How well do first-principles methods describe LuU4O4S5 (I4/mmm)?

Volume. Calculations give 18.03 Å³/atom with r2SCAN. Experiment gives 17.65 Å³/atom (diffraction).